Simulation summary

SnBi2Au3 in No. 12 by PBE+D3 (remark: doubtful) => near-Fermi-level density of states (DOS, window half-width ≈ 0.2 eV) 0.389 states/eV per atom
WNbSe4 in No. 187, [1-100] axis strained uniaxially by -4.5% by GFN1-xTB (tight binding) => near-Fermi-level density of states (DOS, window half-width ≈ 0.2 eV) 0.738 states/eV per atom, strain energy per atom 12.81 meV/atom, longitudinal stress in uniaxial tension (+) or compression (−) -4.953 GPa
FeNiCsAs2 in No. 119 by PBEsol => near-Fermi-level density of states (DOS, window half-width ≈ 0.2 eV) 0.519 states/eV per atom
MnP-type NiGe, [100] axis strained by +1.6%, remaining dimensions unchanged by r2SCAN => near-Fermi-level density of states (DOS, window half-width ≈ 0.2 eV) 0.300 states/eV per atom, strain energy per atom 2.600 meV/atom, longitudinal stress in uniaxial tension (+) or compression (−) 3.907 GPa
Ni4PtFeMn2 in No. 25 by r2SCAN => near-Fermi-level density of states (DOS, window half-width ≈ 0.2 eV) 0.590 states/eV per atom, DOS spin polarization near EF -38.41 %, highest spin magnetic moment among all atomic sites 3.641 μ_B
L12 Pb3La in No. 221 by PBE => near-Fermi-level density of states (DOS, window half-width ≈ 0.2 eV) 0.697 states/eV per atom
CoPtB2 in No. 11 by SCAN => near-Fermi-level density of states (DOS, window half-width ≈ 0.2 eV) 0.494 states/eV per atom
Mn3Sn in P63/mmc, spins ferromagnetic by r2SCAN => near-Fermi-level density of states (DOS, window half-width ≈ 0.2 eV) 0.852 states/eV per atom, DOS spin polarization near EF -30.95 %, highest spin magnetic moment among all atomic sites 2.911 μ_B; vs observed: Mn3Sn (P63/mmc): ordered moment = 3 μB (for Mn, by neutron diffraction)
SnPbO2Se in No. 107 by PBEsol => near-Fermi-level density of states (DOS, window half-width ≈ 0.2 eV) 0.407 states/eV per atom
ReWS2Se2 in No. 156 by LDA => near-Fermi-level density of states (DOS, window half-width ≈ 0.2 eV) 0.499 states/eV per atom
Ga2SbCl in P-6m2 by LDA => near-Fermi-level density of states (DOS, window half-width ≈ 0.2 eV) 0.250 states/eV per atom
Sc2Ni2SnSe in R3m, on the lattice of Sc2Ni2SnTe by PBE (remark: doubtful) => near-Fermi-level density of states (DOS, window half-width ≈ 0.2 eV) 0.115 states/eV per atom